crystal & space group & case & functional & remark & atomic volume [Å³ per atom] & expt. \\
\hline
Cs2K2ZnP2 & R-3m & +1.5% biaxial strain in the (11-20) plane & WC & - & 38 & - \\
NbPd6Ga & P4/mmm & - & DFT (r2SCAN) & - & 15 & - \\
Cu2ScAlSe4 & I-42m & +1% biaxial strain in the (001) plane & hybrid DFT (HSE06) & - & 23 & - \\
NaYS2 (sodium yttrium sulfide) & R3m & - & WC & - & 23 & NaYS2 (R-3m): volume = 22.49 Å³/atom (302 K, diffraction) \\
KZrSbO5 & C2/c & - & DFT-PBEsol & - & 16 & - \\
MgMn2Se2Te & Imm2 & - & r²SCAN+rVV10 & not the ground state & 28 & - \\
ordered CdSiP0.5Sb0.5As & C2 & +2% uniaxial strain along [010] & DFT-PBEsol & - & 24 & - \\
GaInNAs & Pmn21 & - & hybrid DFT (HSE06) & - & 19 & - \\
Ni2Ga2Ge & C2/m & - & DFT-PBEsol & - & 14 & - \\
Pd3Au & I4/mmm & at 2 GPa & DFT-PBEsol & - & 15 & - \\
Cs3ClI2 & P-3m1 & - & AM05 & - & 54 & - \\
ScCo3B2 & P6/mmm & - & r²SCAN+rVV10 & - & 10 & volume = 10.23 Å³/atom (diffraction) \\
LN-type zinc metastannate & - & - & r²SCAN+D3(BJ)-ATM & - & 11 & - \\
InAl4NAs4 & R3m & - & DFT (r2SCAN) & - & 21 & - \\
ordered Cd0.25Zn0.75Se & R3m & +1.2% biaxial strain in the (11-20) plane & DFT-PBEsol & - & 24 & - \\
CuInSe2 & P3m1 & - & DFT (r2SCAN) & - & 25 & CuInSe2 (I-42d): volume = 24.30 Å³/atom (293 K, diffraction) \\